Computed values

B3P2Sb in P3m1, ε_biax = +1.5% in the (0001) plane by HSE06 hybrid DFT -> calculated band gap 1.00 eV
MgAg2SiTe4 in I-42m by r²SCAN+rVV10 -> calculated band gap 0.99 eV
PbCs2Br4 in C2/m, ε_biax = -1% in the (010) plane by HSE06 hybrid DFT -> calculated band gap 3.65 eV
Zn2TiSe2S2 in Fmm2 by HISS -> calculated band gap 2.31 eV
Sr3Ca3GeS8 in R-3m by DFT (PBEsol) -> calculated band gap 0.59 eV
Mg4TeO3 in P6_3mc by HSE06 hybrid DFT -> calculated band gap 3.49 eV
In3GaP4 in Pmm2 by HISS -> calculated band gap 2.08 eV [experiment: In0.75Ga0.25P (P63mc): band gap 1.6 eV (nanostructure, 10 K, photoluminescence assigned to band-to-band emission)]
AlB2P3 in P3m1 by HSEsol -> calculated band gap 0.74 eV
AuTi2C in R3m by HSE12s -> calculated band gap 0.00 eV
GaIn3Sb2As6 in P3m1, at the lattice parameters of In3GaAl2As6 by HSE06 hybrid DFT -> calculated band gap 0.00 eV
BiLu2SbO8 in C2 by r²SCAN+rVV10 -> calculated band gap 1.48 eV
Zn2SrF6 in P-31m, under uniaxial strain of -1% in the [1-100] direction by DD-RSH-CAM -> calculated band gap 11.71 eV
SnSrBa in P4/nmm, at the lattice parameters of BaCaSn by optB88-vdW -> calculated band gap 0.00 eV
magnesium germanium nitride in P3m1, under uniaxial strain of -3% in the [0001] direction by PBE0 -> calculated band gap 2.17 eV [experiment: MgGeN2 (Pna21): band gap 4.28 eV (film, optical transmittance)]
manganese diantimonide in I4/mcm by rev-vdW-DF2 -> calculated band gap 0.00 eV
Y2MgO4 in Cmce by HSE06 hybrid DFT -> calculated band gap 5.73 eV
IrGe in P4/nmm, at the lattice parameters of NiGe by HSE06 hybrid DFT -> calculated band gap 0.00 eV [experiment: unstrained IrGe (phase not stated): band gap 0 eV (a metal, no gap)]
Au2Mo3 in I4/mmm, at the lattice parameters of Ta3Au2 by optB86b-vdW -> calculated band gap 0.00 eV
YNi2P2 in P-3m1 by DFT (PBEsol) -> calculated band gap 0.00 eV
AuCu4Hf in F-43m by HSE06 hybrid DFT -> calculated band gap 0.00 eV
Ag3Al in Pm-3m by SCAN -> calculated band gap 0.00 eV
Al2ZnSc3 in P4/mmm, +3% biaxial strain in (110), no Poisson relaxation by HSE06 hybrid DFT -> calculated band gap 0.00 eV
Bi2GaIn in I-42d by DFT (PBEsol) -> calculated band gap 0.00 eV
ZnHg2CdS4 in R3m by r2SCAN meta-GGA -> calculated band gap 0.64 eV